DFT results

When In3GaSe4 (space group I-42m) (on the lattice of In3GaTe4) is calculated with PET-MAD-S 1.6 (machine-learned potential) (remark: without LO-TO splitting), the highest zone-center phonon frequency is 233 cm-1. When Zn3HgS2Se2 (space group Pmm2) is calculated with Stillinger-Weber (force field) (remark: without LO-TO splitting), the highest zone-center phonon frequency is 435 cm-1. When SnZrSrBaO6 (space group Pmmm, orthorhombic) is calculated with rigid-ion Morse (force field) (remark: without LO-TO splitting), the highest zone-center phonon frequency is 877 cm-1. When SnLi2Pb (space group Fm-3m, cubic) (+1.5% shear strain between [110] and [001]) is calculated with MACE-MPA-0 (machine-learned potential) (remark: without LO-TO splitting), the highest zone-center phonon frequency is 256 cm-1. When L10 CuNi (-1.6% biaxial strain in the (001) plane) is calculated with EAM (force field) (remark: without LO-TO splitting), the highest zone-center phonon frequency is 278 cm-1. We ran PBEsol+U on TiPbO3 (space group Pm-3m, cubic) (at 8 GPa) (remark: without LO-TO splitting) and found that its highest zone-center phonon frequency is 601 cm-1. Measurements on TiPbO3 (tetragonal perovskite, P4mm) at ambient pressure find a highest zone-centre phonon of 626.8 cm⁻¹ (ceramic, 300 K, unpolarised Raman). We ran PBE+D4 on KLiSe (space group P4/nmm) (+1.6% uniaxial strain along [100], other dimensions held) (remark: without LO-TO splitting) and found that its highest zone-center phonon frequency is 364 cm-1. We ran PBEsol on Zn2La (space group P6/mmm, hexagonal) (+0.75% shear strain between [1-100] and [0001]) (remark: without LO-TO splitting) and found that its highest zone-center phonon frequency is 168 cm-1. We ran optB88-vdW on NiAs-type SnPt (-2% uniaxial strain along [11-20]) (remark: without LO-TO splitting) and found that its highest zone-center phonon frequency is 170 cm-1. When TaSiC2 (space group P3m1, trigonal) is calculated with MACE-MPA-0 (machine-learned potential) (remark: without LO-TO splitting), the highest zone-center phonon frequency is 723 cm-1. When InCoNi2Sb (space group P3m1, trigonal) is calculated with MACE-MPA-0 (machine-learned potential) (remark: without LO-TO splitting), the highest zone-center phonon frequency is 271 cm-1. When MnW (space group Pm-3m, cubic) is calculated with PBE (remark: doubtful; without LO-TO splitting), the highest zone-center phonon frequency is 126 cm-1. When ZnSiN2 (space group R3m, rhombohedral) (+1.5% biaxial strain in the (0001) plane, other dimensions held) is calculated with MACE-MPA-0 (machine-learned potential) (remark: without LO-TO splitting), the highest zone-center phonon frequency is 944 cm-1. When SnGe3SSe2Te (space group Pmm2, orthorhombic) is calculated with PET-OMat-S (machine-learned potential) (remark: without LO-TO splitting), the highest zone-center phonon frequency is 209 cm-1. When Ge2HfTiO6 (space group Fm-3m, cubic) is calculated with MACE-MPA-0 (machine-learned potential) (remark: without LO-TO splitting), the highest zone-center phonon frequency is 850 cm-1. We ran PBEsol on NiTiSi2 (space group P4/mmm, tetragonal) (remark: without LO-TO splitting) and found that its highest zone-center phonon frequency is 410 cm-1. We ran MACE-MPA-0+D3(BJ) (machine-learned potential) on HfSeTe (space group P2/m) (-1.2% uniaxial strain along [100]) (remark: without LO-TO splitting) and found that its highest zone-center phonon frequency is 190 cm-1. We ran PBE on Pb3S2Se (space group P-3m1) (+0.75% uniaxial strain along [0001]) (remark: without LO-TO splitting) and found that its highest zone-center phonon frequency is 219 cm-1. We ran SevenNet-0 (machine-learned potential) on Ta2AsP (space group P-6m2) (+3% uniaxial strain along [11-20]) (remark: without LO-TO splitting) and found that its highest zone-center phonon frequency is 298 cm-1. When GeSnO4 (space group Cmmm, orthorhombic) (-1.5% uniaxial strain along [010]) is calculated with SevenNet-l3i5 (machine-learned potential) (remark: without LO-TO splitting), the highest zone-center phonon frequency is 772 cm-1. When ZrHfO4 (space group Cmmm, orthorhombic) (-1.5% biaxial strain in the (001) plane) is calculated with PBEsol (remark: without LO-TO splitting), the highest zone-center phonon frequency is 811 cm-1. When Fe2PtNi9 (space group Cmmm) is calculated with EAM (force field) (remark: without LO-TO splitting), the highest zone-center phonon frequency is 312 cm-1. We ran Stillinger-Weber (force field) on HgCdSe2 (space group P-4m2, tetragonal) (-4.5% biaxial strain in the (001) plane, other dimensions held) (remark: without LO-TO splitting) and found that its highest zone-center phonon frequency is 264 cm-1. When Nb3NaK2Se9 (space group P3m1, trigonal) is calculated with MACE-MPA-0+D3(BJ) (machine-learned potential) (remark: without LO-TO splitting), the highest zone-center phonon frequency is 279 cm-1. We ran PBEsol on Al2NP (space group P3m1, trigonal) (-1% biaxial strain in the (0001) plane) (remark: without LO-TO splitting) and found that its highest zone-center phonon frequency is 646 cm-1. We ran PBE on monoclinic LaBO3 (+1% uniaxial strain along [001]) (remark: without LO-TO splitting) and found that its highest zone-center phonon frequency is 1233 cm-1. When ZrFe2SrO6 (space group Imm2, orthorhombic) is calculated with rigid-ion Morse (force field) (remark: without LO-TO splitting), the highest zone-center phonon frequency is 833 cm-1. When Cs2SnCl6 (space group Fm-3m) (at 1 GPa) is calculated with PBEsol (remark: without LO-TO splitting), the highest zone-center phonon frequency is 299 cm-1. When Cs2SnCl6 (vacancy-ordered double perovskite, Fm-3m) at ambient pressure is measured, the highest zone-centre phonon is 308 cm⁻¹ (powder, Raman spectroscopy). When InCuPt (space group F-43m, cubic) is calculated with r2SCAN (remark: without LO-TO splitting), the highest zone-center phonon frequency is 212 cm-1. When MoW2O9 (space group Cmmm, orthorhombic) is calculated with PBEsol (remark: without LO-TO splitting), the highest zone-center phonon frequency is 964 cm-1. When Ga2MgGeN4 (space group I-4, tetragonal) (+3% biaxial strain in the (110) plane, other dimensions held) is calculated with PBEsol (remark: without LO-TO splitting), the highest zone-center phonon frequency is 646 cm-1. We ran LDA on Ga2TlAs3 (space group I-4m2, tetragonal) (remark: without LO-TO splitting) and found that its highest zone-center phonon frequency is 256 cm-1.